formula	symmetry	system	method	remark	cell volume per atom [Å³/atom]	experimental value
Y2ZnIn	P4/mmm	-1.2% uniaxial strain along [001]	LAK	-	25.6	-
TiNb2	Fd-3m	-	r2SCAN	-	18.6	-
InB3N4	#6	-	r2SCAN	-	8.7	-
MgAl2Se4	#166	-	rev-vdW-DF2	-	24.2	-
CsCl-type ruthenium monosilicide	-	-3.6% uniaxial strain parallel to [111]	vdW-DF-cx	-	12.4	-
BiSb3STe5	#6	+1.2% uniaxial strain parallel to [001]	SevenNet-0+D3(BJ) (machine-learned potential)	-	30.8	-
wurtzite-derived Mg2SbN3	#36	-	PET-MAD-S 1.6 (machine-learned potential)	-	13.6	-
Li2IrGa	#216	-	HISS	-	13.0	Li2IrGa (Fm-3m): volume 13.77 Å³/atom (diffraction)
HfAu4Al	#65	-	PBEsol	-	17.1	-
rock-salt tantalum monocarbide	#225	-	r2SCAN+SOC	-	11.1	volume 11.04 Å³/atom (diffraction)
LuAgSSe	#166	-	PBEsol	-	21.6	-
SrAlF6	#225	under biaxial strain of +3.6% in the (001) plane	HSE06	-	19.8	-
TiNb	#65	-	MACE-MPA-0 (machine-learned potential)	doubtful: it relaxed to a cell whose proportions differ from the given one's by over 8%	17.7	-
AgBS2	#122	-	r2SCANh	-	16.1	-
BiSeO	#139	+2% uniaxial strain parallel to [001]	PET-OMat-S (machine-learned potential)	-	21.4	-
Mg2Al2Se5	#164	-	rev-vdW-DF2	-	23.4	-
CuHg2GaTe2SeS	#1	-	PBEsol	-	26.6	-
MgLaNi2P2	#164	-	vdW-DF-C09	-	15.6	-
baddeleyite-type NbNO	P21/c	+1% biaxial strain in the (010) plane	r2SCAN+D3(BJ)	-	10.8	unstrained NbNO (P21/c): volume 10.65 Å³/atom (diffraction)
Na2AcYS4	P2/m	at 6 GPa	MS-PBEl	-	22.7	-
ordered Ga0.5Al0.5O	#166	+1.2% uniaxial strain parallel to [1-100]	PBEsol	-	10.4	-
TiPdGe	P-6m2	-	LDA	-	14.7	TiPdGe (P-62m): volume 15.52 Å³/atom (293 K, diffraction)
Li2InAlS4	I-4	-	LDA	-	20.3	-
Sn3S4Se2	C2/m	-4.5% uniaxial strain along [010]	r2SCAN+D3(BJ)	-	23.7	-